According to PBE0, SnSiGe$_2$ in No. 115 (+2% biaxial strain parallel to (001)) has a computed smallest direct gap of 0.912 eV.

At the r²SCAN+D3(BJ) level, AsGaSe$_2$Te in No. 160 (lattice parameters set to SbGaSe$_2$Te values) shows a mean nearest-neighbour (NN) spacing of 2.714 angstrom and an average nearest-neighbor distance at the 6-coordinate As site of 2.763 angstrom.

According to RPBE, Cs$_2$Sr$_8$Si$_3$S$_5$ in No. 42 (remark: doubtful: it includes the strain energy of another functional's geometry) has a ΔE$_f$ of -0.9 eV per atom.

According to DFT (PBE), Y$_2$GeSnO$_7$ in No. 8 (-0.75% biaxial strain parallel to (010)) has a computed energy gap of 3.3 eV.

According to DFT-LDA, Mg$_3$S$_2$Se in No. 164 (+1% biaxial strain parallel to (11$\bar{2}$0)) has a V/N of 18 Å3/atom.

According to MACE-MPA-0 (machine-learned potential), La$_2$FeAlO$_6$ in No. 123 (at a pressure of 6 GPa) has a V/N of 11 Å3/atom.

According to DFT (PBEsol), Ta$_2$TiVGe$_4$ in No. 10 has a volumetric mass density of 9.252 g/cm³, a mean nearest-neighbour (NN) spacing of 2.538 angstrom, a cell length a of 6.275 angstrom, a unit cell dimension b of 3.624 angstrom, a c-axis length of 6.288 angstrom and a ∠(a, c) of the conventional cell of 109.4 °.

According to DFT (PBEsol), Hf$_4$Sn$_2$SiGeO$_{16}$ in No. 115 has a V/N of 12 Å3/atom.

According to rev-vdW-DF2, CuGaO2 in Cmc21 has a distance from O to its farthest first-shell neighbor of 2.113 angstrom.

At the SCAN level, YAl$_3$O$_6$ in No. 146 shows a m$_e$* of 0.47 mₑ.

At the mBJ level, SiO$_2$ in No. 33 (uniaxial [001] strain of +2.4%) shows a computed smallest direct gap of 8.676 eV. In the lab, unstrained SiO2 (P42/mnm) shows an optical gap of 8.75 eV (single crystal, 290 K, optical absorption threshold).

According to PW91, NaSn$_3$ in No. 221 (uniaxial [001] strain of +2.4%) has a density of states N(E) averaged over approximately E$_F$ ± 0.2 eV of 0.436 states/eV per atom.

According to HSE03, ReSeTe in No. 164 has a net magnetic moment μ of 0.3 μB per atom.

According to PBE+D3(BJ), trigonal ReVS4 in P-3m1, trigonal (+0.5% biaxial strain in the (0001) plane) has a density of states N(E) averaged over approximately E$_F$ ± 0.4 eV of 0.686 states/eV per atom, a spin polarization P close to the Fermi level of -6.96 %, a highest spin magnetic moment among all atomic sites of 0.563 μB, a ΔE vs. the undeformed cell of 0.363 meV/atom and a ⟨σ$_∥$⟩ (tension positive) of 0.777 GPa.

At the DFT (PBEsol) level, TiTa$_6$ in No. 148 (+0.75% biaxial strain parallel to (0001)) shows a V/N of 18 Å3/atom.

At the DFT (r2SCAN) level, PbSnO$_3$ in No. 99 shows a volumetric mass density of 9.049 g/cm³, a mean nearest-neighbour (NN) spacing of 2.139 angstrom, a cell length a of 4.081 angstrom and an average nearest-neighbor distance at the 5-coordinate Sn site of 2.043 angstrom. Measurements on PbSnO3 (phase not stated) find a density of 8.1 g/cm³.

According to DFT-LDA, Fe$_2$PtNi in No. 47 ((010)-plane biaxial strain: +1.6%, cell clamped out of plane) has a computed energy gap of 0.0 eV.

According to DFT (PBE), MoPt2 in Immm has a cell length a of 2.780 angstrom, a unit cell dimension b of 3.973 angstrom, a c-axis length of 8.357 angstrom, a volumetric mass density of 17.49 g/cm³, a mean nearest-neighbour (NN) spacing of 2.746 angstrom and a minimum first-shell distance around Pt of 2.729 angstrom. As measured, MoPt2 (Immm) has a = 2.765, b = 3.938, c = 8.296 Å (diffraction, on the paper's own axes).

According to SevenNet-l3i5 (machine-learned potential), GaAlN$_2$ in No. 8 (+1.2% biaxial strain parallel to (001)) has a ΔE vs. the undeformed cell of 3.351 meV/atom and a ⟨σ$_∥$⟩ (tension positive) of 3.954 GPa.

According to MACE-MPA-0 (machine-learned potential), Ba2SrSn3O9 in P4/mmm has a ΔE$_f$ of -2.3 eV per atom.

At the GW (G0W0@PBE) level, layered LiNbO$_2$ (+1% biaxial strain parallel to (0001)) shows a computed energy gap of 2.3 eV.

According to HSE06@PBE, SnSi$_7$C$_8$ in No. 8 (+4.5% [001]/[010] shear strain) has a computed energy gap of 2.2 eV.

According to GFN1-xTB (tight binding), SnSi3Ge4 in P-43m (-1% biaxial strain in the (001) plane) has a V/N of 24 Å3/atom.

At the PET-OMat-S (machine-learned potential) level, RuNiSi$_2$ in No. 123 shows a V/N of 12 Å3/atom.